Computed values

## antifluorite Mg2Si, -3.6% uniaxial strain along [001], other dimensions held
r2SCANh results
calculated smallest direct gap: 2.887 eV
experimental value: unstrained Mg2Si (antifluorite, Fm-3m): smallest direct gap 2.27 eV (E0 transition at k = 0, tentative assignment, electroreflectance)

## SnBaNa2O4 (No. 121)
RS-DDH results
calculated band gap: 5.4 eV

## GaCo2Ge (No. 225)
r²SCAN results
net magnetic moment: 0.4 μB/atom

## SnPb3SeTe3 (No. 123)
HSEsol results
volume: 32 Å³/atom

## CuAl (No. 191), -1.2% uniaxial strain along [1-100]
SevenNet-0 (machine-learned potential) results
remark: without LO-TO splitting
highest zone-center phonon frequency: 349 cm-1

## GaAgAu2 (No. 166)
MACE-MPA-0 (machine-learned potential) results
bulk modulus: 86 GPa

## MgAuCa2 (No. 123), on the lattice of Ca2AuAg
HSE results
density of states within about 0.2 eV of the Fermi level: 0.609 states/eV per atom
mean Fermi velocity: 6.277 10⁵ m/s

## Ti2N2O (I4/mmm)
SevenNet-l3i5 (machine-learned potential) results
volume: 14 Å³/atom

## GaAlBaB2O7 (No. 146), +2.4% uniaxial strain along [11-20]
GGA-PBEsol results
lowest optical phonon at the zone centre (negative if imaginary): 40.80 cm⁻¹
mean electronic relative permittivity: 2.643
long-wavelength refractive index (mean over directions): 1.626

## MgHg3SeTe3 (R3m)
GGA-PBEsol results
formation energy: -0.3 eV/atom

## AsSBr (No. 11)
vdW-DF3-opt1 results
formation energy: -0.5 eV/atom

## SrAu2CuSn (I-4m2)
PET-MAD-S 1.6 (machine-learned potential) results
elastic constant C44: 21.72 GPa
Poisson's ratio (Hill average): 0.396
longitudinal speed of sound in a polycrystal: 2.968 km/s
transverse speed of sound in a polycrystal: 1.234 km/s
elastic Debye temperature: 147.4 K

## Mg3HgSe3Te (No. 156), -2.4% biaxial strain in the (11-20) plane
HSE results
remark: without LO-TO splitting
highest zone-center phonon frequency: 296 cm-1

## CaBa (No. 194)
PET-MAD-S 1.6 (machine-learned potential) results
volume: 53 Å³/atom

## CoFrF6 (No. 148)
GGA-PBEsol results
lowest optical phonon at the zone centre (negative if imaginary): 41.69 cm⁻¹

## Cu4ScMg (No. 216)
r2SCAN-L results
formation energy: -0.2 eV/atom

## CaB2SiO6 (No. 148)
r²SCAN results
volume: 9 Å³/atom

## LaSiGe (P6/mmm)
MACE-MPA-0 (machine-learned potential) results
shear modulus (Hill average): 22.29 GPa
Young's modulus (Hill average): 60.58 GPa
elastic constant C11: 98.56 GPa
elastic constant C12: 87.23 GPa
elastic constant C13: 39.28 GPa
elastic constant C33: 118.6 GPa

## CsRbLiInH6 (P3m1), -1.6% biaxial strain in the (0001) plane
HISS+SOC results
calculated smallest direct gap: 3.171 eV

## CdAl (No. 187), 3 + 3 superlattice
r²SCAN results
density of states within about 0.4 eV of the Fermi level: 0.347 states/eV per atom

## inverse perovskite SnCa3O, -3% uniaxial strain along [111]
CHGNet 0.3.0 (machine-learned potential) results
energy relative to the unstrained cell: 3.647 meV/atom
uniaxial stress, positive in tension: -1.795 GPa

## tetragonal WO3 (P4/ncc), +1.5% uniaxial strain along [110]
r²SCAN results
energy relative to the unstrained cell: 2.426 meV/atom
uniaxial stress, positive in tension: 3.749 GPa

## Ta2O5 (No. 65), -1% biaxial strain in the (001) plane
PET-OMAD-S (machine-learned potential) results
volume: 14 Å³/atom
experimental value: unstrained Ta2O5 (Pmmm): volume 12.73 Å³/atom (diffraction)

## ScRb3Br6 (No. 148)
SevenNet-0 (machine-learned potential) results
elastic constant C44: 5.45 GPa
Poisson's ratio (Hill average): 0.345
longitudinal speed of sound in a polycrystal: 2.521 km/s
transverse speed of sound in a polycrystal: 1.228 km/s
elastic Debye temperature: 120.3 K

## zinc-blende InP (F-43m)
r²SCAN results
calculated band gap: 1.0 eV
experimental value: band gap 1.35 eV (cubic (-43m))

## AlAs (P42/mnm), -2.4% uniaxial strain along [110]
HSE results
calculated band gap: 1.9 eV
experimental value: unstrained AlAs (F-43m): band gap 2.16 eV (approximate)

## PtZnCa2N (No. 123)
PET-OMat-S (machine-learned potential) results
lowest optical phonon at the zone centre (negative if imaginary): 13.95 cm⁻¹

## AlNiHf2 (No. 25)
GGA-PBEsol results
density of states within about 0.2 eV of the Fermi level: 0.931 states/eV per atom
mean Fermi velocity: 2.179 10⁵ m/s
shear modulus (Hill average): 31.17 GPa
Young's modulus (Hill average): 86.16 GPa
Poisson's ratio (Hill average): 0.382
longitudinal speed of sound in a polycrystal: 3.897 km/s

## Ta2CSi (Pmc21)
r²SCAN results
volume: 14 Å³/atom

## Zn4HgSe2Te3 (No. 160)
HSE results
lowest optical phonon at the zone centre (negative if imaginary): 24.51 cm⁻¹

## Cd5S3Te2 (No. 119), -2.25% uniaxial strain along [001]
PET-OMAD-S+D3(BJ) (machine-learned potential) results
lowest optical phonon at the zone centre (negative if imaginary): 26.57 cm⁻¹

## VSr3PO8 (No. 160), at 10 GPa
r²SCAN results
calculated smallest direct gap: 4.493 eV